Calculated properties

Compound	Space group	Case	Method	Remark	Result	experiment
Ga2ZnIr3	P4/mmm, tetragonal	-	r2SCAN+SOC	-	DOS near EF (about ±0.2 eV) 0.176 states/eV per atom	-
TiZr3Mo2C3	P3m1	-	GGA-PBEsol	without LO-TO splitting	highest phonon wavenumber at q = 0 (without LO–TO splitting) 621 1/cm	-
AlB3As4	R3m, rhombohedral	10 GPa	r²SCAN	without LO-TO splitting	highest phonon wavenumber at q = 0 (without LO–TO splitting) 734 1/cm	-
AuGaTe2	I-42d	on the lattice of AuInTe2	PET-MAD-S 1.6+D3(BJ) (machine-learned potential)	-	frequency of the lowest Γ-point optical mode (negative values denote imaginary frequencies) 13.83 1/cm	-
BI3	P63/m	at 6 GPa	DD-RSH-CAM	-	computed bandgap energy 3.3 eV	-
CuCaSb	P6_3/mmc, hexagonal	-	HSE	-	frequency of the lowest Γ-point optical mode (negative values denote imaginary frequencies) 56.06 1/cm	-
Ni2LaMgGe2	P-3m1, trigonal	keeping the MgLaNi2Si2 lattice	r²SCAN	-	mean nearest-neighbour (NN) spacing 2.553 Å; average Ge-site bond length (4 nearest neighbors) 2.432 Å	-
BaMg2SbBi	P3m1, trigonal	-	GGA-PBEsol	without LO-TO splitting	highest phonon wavenumber at q = 0 (without LO–TO splitting) 232 1/cm	-
CsRbSrSe2O8	R3m	-	GGA-PBEsol	doubtful: the cell and its end members may not have kept one structure	mixing enthalpy with respect to R-3m Rb2SrSe2O8 and R-3m Cs2SrSe2O8 3.299 meV atom⁻¹	-
fluorite-type BaBr2	Fm-3m, cubic	-	MS-B86bl	-	formation energy per atom -2.3 eV per atom	BaBr2 (Pnma): formation enthalpy -180.38 kcal/mol (298 K)
NbTa	P2_1/m, monoclinic	-	HSE	-	computed bandgap energy 0.0 eV	-
Sc3Ru2Si	P4/mmm	on the lattice of Sc3Ru2Ga	optPBE-vdW	-	DOS near EF (about ±0.2 eV) 0.439 states/eV per atom	-
Ga3ZnBa	I-4m2, tetragonal	-	GGA-PBEsol	-	room-temperature resistivity 22 μΩ-cm	-
FeTi4S4	I4/m, tetragonal	-	r²SCAN	-	DOS near EF (about ±0.4 eV) 0.493 states/eV per atom; DOS spin polarization near EF 2.26 %; maximum phonon frequency at Γ (simulation cell) 369.0 1/cm; max. atomic spin moment ms 2.362 μB; mixing enthalpy with respect to I4/m Ti5S4 and I4/m Fe5S4 -140.3 meV atom⁻¹	-
VLi5O5	C2/m, monoclinic	keeping the Li5NbO5 lattice	CAM-B3LYP	-	computed minimum vertical band gap 6.085 eV	-
ζ′-SnAu5	-	+0.75% uniaxial deformation along [0001]	r²SCAN	-	volume 18 A^3/atom	unstrained SnAu5 (R32): volume 17.88 Å³/atom (diffraction)
Cd5PbTe6	R3, rhombohedral	-	M05-2X	-	computed minimum vertical band gap 4.114 eV	-
NiCoLa2Se6	R-3, rhombohedral	-	r²SCAN	-	volume 22 A^3/atom	-
Al3InP3Sb	Pmm2, orthorhombic	-	LDA	-	formation energy per atom -0.4 eV per atom	-
Ta2O5	Cmmm	+2.4% shear strain between [100] and [010]	PET-MAD-S 1.6+D3(BJ) (machine-learned potential)	-	strain-induced change in total energy 0.304 meV atom⁻¹; shear stress σs 0.289 GPa	-
KHSe	R3m, rhombohedral	-	r²SCAN	-	direction-averaged hole mass mh (harmonic mean) 0.906 m_0; Hill shear modulus 5.98 GPa; VRH-averaged elastic modulus E 15.73 GPa; elastic constant C11 25.43 GPa; elastic constant C12 12.83 GPa	-
TaNbCo4Al6	I4/mmm	-	HSE	-	formation energy per atom -0.4 eV per atom	-
Mn2LuSi2	I4/mmm, tetragonal	-	LDA	-	magnetization M 0.6 Bohr magnetons per atom	-
ZrHfS4	P2/m, monoclinic	-1% uniaxial deformation along [010]	rVV10	-	volume 23 A^3/atom	-
CaMgS2	P4/mmm	-	GGA-PBEsol	-	Debye temperature ΘD from the average sound velocity 503.0 K	-
LiLuNiSn	F-43m	-	GGA-PBEsol	-	elastic constant C44 77.56 GPa; Hill-averaged Poisson ratio 0.215; polycrystalline longitudinal sound velocity 4.473 km/s; polycrystalline transverse sound velocity 2.695 km/s; Debye temperature ΘD from the average sound velocity 350.5 K	-
BaKSb	P4/nmm, tetragonal	-	WC	-	strong optical absorption onset E_onset at 10 μm⁻¹ 1.724 eV; reflectance R at λ = 589 nm 37.01 %; RI at 589 nm 3.637; k at 589 nm 1.262; RI at 193 nm 0.857; k at 193 nm 1.023	-
Ta4WV	P4/mmm	-	r²SCAN	-	room-temperature resistivity 20 μΩ-cm	-
tetragonal HgCu2I4	-	-1.5% uniaxial deformation along [001]	r²SCAN	-	strain-induced change in total energy 0.364 meV atom⁻¹; uniaxial normal stress (compression negative) -0.229 GPa	-
HfYB4	P6/mmm, hexagonal	1/1 SL	r²SCAN	-	volume 11 A^3/atom	-
AlPt2Ge	Pmc2_1, orthorhombic	-	rMS-RPBEl	-	volume 16 A^3/atom	-
HfTaB4	Pmmm	-	SevenNet-l3i5 (machine-learned potential)	-	Hill shear modulus 153.0 GPa; VRH-averaged elastic modulus E 387.0 GPa; Hill-averaged Poisson ratio 0.265; polycrystalline longitudinal sound velocity 6.418 km/s; polycrystalline transverse sound velocity 3.630 km/s; Debye temperature ΘD from the average sound velocity 565.5 K	-